Calculated properties

* NbRu2Ir (space group P4/mmm): DFT (r2SCAN) unscreened intraband plasma energy 7.32 eV, smallest eigenvalue of the unscreened plasma frequency tensor 7.26 eV, first (lowest) plasmon energy 10.09 eV, solar absorptivity of the opaque material 32 %, T_vis of a 10 nm film 11 %, hyperbolic bandwidth 0.00 eV
* B2 TmMg (space group Pm-3m): DFT (r2SCAN) intraband plasma frequency 4.66 eV, root-mean-square Fermi velocity 4.47 ×10⁵ m/s, product of resistivity and mean free path 11.3 ×10⁻¹⁶ Ω m²
* monoclinic SrCaLa2Te4 (space group No. 10): r2SCAN+rVV10 mean net atomic charge of Sr from Bader analysis 1.41 e, mean net atomic charge of Ca from Bader analysis 1.44 e, mean net atomic charge of La from Bader analysis 1.55 e, mean net atomic charge of Te from Bader analysis -1.49 e
* orthorhombic BaYAuSe3 (space group No. 62): r2SCAN+rVV10 energy above hull (E_hull) 30 meV atom⁻¹, crystal binding energy relative to isolated atoms 4.82 eV/atom, volumetric mass density 6.77 g/cm³, formation energy E_f calculated with spin–orbit coupling (SOC) -1.734 eV/atom
* tetragonal C20H20S4Sn (space group No. 82): r2SCAN+rVV10 volume 11.0 Å³ per atom [measured: volume = 11.41 Å³/atom (100 K, diffraction)]
* hexagonal MnAlCm3S7 (space group No. 173): DFT (r2SCAN) in-plane (ab) hole effective mass 7.5 m₀, hole effective mass along the c axis 3.2 m₀
* tetragonal CaCrO4 (calcium chromate(VI)) (space group No. 88): DFT (r2SCAN) rigidity modulus 40.2 GPa, E 105 GPa, Poisson ratio 0.30, volumetric mass density 3.51 g/cm³, bulk modulus under hydrostatic loading 88.1 GPa, A^U 0.25 [measured: CaCrO4 (I41/amd): density = 3.12 g/cm³, bulk modulus = 103.7 GPa (powder, energy-dispersive X-ray diffraction in a diamond anvil cell)]
* orthorhombic Sc2HfCu3 (space group No. 65): DFT (r2SCAN) hyperbolic bandwidth 0.00 eV, mean imaginary part of the interband dielectric function from 800 to 2500 nm 28
* MnSn (space group P63/mmc): DFT (r2SCAN) magnetization M 1.63 μB/atom
* cubic Zr3Ni3As4 (space group No. 220): r2SCAN shifted to the HSE06 gap long-wavelength index of refraction 4.80, electronic contribution to the dielectric constant 23.1, index of refraction at 589 nm 4.98, lowest photon energy with direct absorption coefficient α_dir ≥ 1 μm⁻¹ 1.27 eV, calculated offset of the absorption onset above the band gap 0.17 eV, lowest photon energy with direct absorption coefficient α_dir ≥ 10 μm⁻¹ 1.55 eV
* orthorhombic Hg2GeO4 (space group No. 70): hybrid DFT (HSE06) calculated Eg 2.48 eV
* orthorhombic Ca6Ni2Au (space group No. 71): DFT (r2SCAN) mean net atomic charge of Ca from Bader analysis 1.16 e, mean net atomic charge of Ni from Bader analysis -1.86 e, mean net atomic charge of Au from Bader analysis -2.37 e
* tetragonal Y3In2Al (space group No. 123): DFT (r2SCAN) intraband plasma frequency 3.54 eV, root-mean-square Fermi velocity 5.32 ×10⁵ m/s, product of resistivity and mean free path 23.3 ×10⁻¹⁶ Ω m², lowest free-carrier plasma energy 2.99 eV, largest principal value of ωp 3.78 eV, product of resistivity and electron mean free path along the most favourable axis 21.1 ×10⁻¹⁶ Ω m²
* trigonal Rb3TlZn2F8 (space group No. 164): DFT (r2SCAN) 3d orbital population per Zn atom (occupied states) 9.9, occupied Zn 3d band center relative to the valence band maximum -3.92 eV, 2p orbital population per F atom (occupied states) 5.8, occupied F 2p band center relative to the valence band maximum -2.93 eV
* monoclinic CuAgAu4 (space group No. 12): DFT (r2SCAN) intraband plasma frequency 7.90 eV, root-mean-square Fermi velocity 12.4 ×10⁵ m/s, product of resistivity and mean free path 10.1 ×10⁻¹⁶ Ω m², lowest free-carrier plasma energy 7.57 eV, largest principal value of ωp 8.41 eV, product of resistivity and electron mean free path along the most favourable axis 9.03 ×10⁻¹⁶ Ω m²
* monoclinic Na5LiNi2(CO3)2(PO4)2 (space group No. 6): r2SCAN+U calculated minimum vertical gap between the valence and conduction bands 4.05 eV